According to DFT-PBE, MgZnSe₂ in R3m (remark: without LO-TO splitting) has a highest zone-center phonon of 283 cm⁻¹.

According to DFT-PBEsol, BeZnTe₂ in P4̄m2 has a density of 5.486 g/cm³, a mean distance to the nearest neighbour of 2.496 Å, a mean distance from Zn to its 4 nearest neighbours of 2.605 Å and a mean distance from Be to its 4 nearest neighbours of 2.460 Å.

At the DFT-PBEsol level, Au2CuIn in P3m1 (remark: without LO-TO splitting) shows a highest zone-center phonon of 209 cm⁻¹.

At the DFT-PBEsol level, ZrSiC₂ in P3m1 (+2.4% [112̄0] uniaxial strain, lateral dimensions fixed) (remark: doubtful) shows an electron effective mass of 0.28 electron masses.

According to DFT-PBEsol, TiSi₂C₃ in P3m1 (-1.5% isotropic strain within the (0001) plane) has a volume of 11.0 Å³ per atom.

According to GFN1-xTB (tight binding), graphite (C) in P6₃/mmc (+2.4% (0001) biaxial strain, out-of-plane dimension fixed) has a computed band gap of 0.00 eV. Experimentally, unstrained C (graphite, P63/mmc) has a band gap of 0.0 eV (0 K).

According to DFT-PBEsol, SiC7 in P-43m has a bulk modulus of 349 GPa.

According to DFT-PBE, ZrVWC₂ in R3m has a density of states within about 0.2 eV of the Fermi level of 0.342 states/eV per atom.

According to WC, CsAu₃Se₂ in P3̄m1 has a volume of 29.6 Å³ per atom. In experiments on it, the volume is 29.64 Å³/atom (diffraction).

At the r²SCAN+D3(BJ) level, KNaTe in P4/nmm shows a formation energy of -1.22 eV per atom.

At the DFT (r2SCAN) level, cubic K₃Sb in Fm3̄m (remark: doubtful) shows a computed band gap of 1.33 eV. In the lab, it shows a band gap of 1.4 eV (cubic, p-type photocathode).

According to PET-OMAD-S (machine-learned potential), antifluorite Na₂Se (uniaxially strained by +3% along [001]) has a volume of 26.4 Å³ per atom. As measured, unstrained Na2Se (Fm-3m) has a volume of 26.31 Å³/atom (diffraction).